- Be$_{3}$Zn$_{3}$S$_{5}$Se in P3m1, +2% biaxial strain in the (0001) plane: GGA-PBEsol cell volume per atom 17.7 A^3/atom
- AgInRuH$_{6}$ in P312: GGA-PBEsol static relative permittivity 22.7
- Ag2MgSnS3Se in Cm: r²SCAN ΔE$_{f}$ -0.65 eV/atom
- HfRhNiCu in Pmmm, +0.8% biaxial strain in the (001) plane: r²SCAN (remark: without LO-TO splitting) highest-frequency Γ mode without LO–TO splitting 239 1/cm
- Al$_{3}$AsSb$_{2}$ in P3m1, at 1 GPa: TPSS calculated direct gap E$_{g}$,dir 0.646 eV
- Ca$_{2}$MgAsSb in Cmc2$_{1}$, at 2 GPa: GGA-PBEsol (remark: doubtful) static relative permittivity 16.4
- LaAgMgAl$_{4}$ in P4/mmm: GGA-PBEsol second-order elastic constant C$_{33}$ 152.1 GPa, second-order elastic constant C$_{44}$ 41.15 GPa, Poisson's ratio (Voigt–Reuss–Hill average) 0.233, polycrystalline P-wave velocity 5.410 km s⁻¹, polycrystalline transverse sound velocity 3.191 km s⁻¹, Debye temperature from elastic constants 382.6 K
- GaAlAsSb in Pmm2, -2.4% biaxial strain in the (001) plane, other dimensions held: HSE calculated band gap 0.89 eV
- MoPt2-type CrNi$_{2}$ in Immm: HISS calculated band gap 0.00 eV
- NiAs-type NbS in P63/mmc, -3% biaxial strain in the (10-10) plane: LAK cell volume per atom 15.9 A^3/atom; vs experiment: unstrained NbS (P63/mmc): volume 15.42 Å³/atom (diffraction)
- CdZnGeS4 in I-4: vdW-DF-cx ΔE$_{f}$ -0.66 eV/atom
- TlIn$_{3}$H$_{4}$S$_{4}$ in P1: MACE-MPA-0+D3(BJ) (machine-learned potential) (remark: without LO-TO splitting) highest-frequency Γ mode without LO–TO splitting 4170 1/cm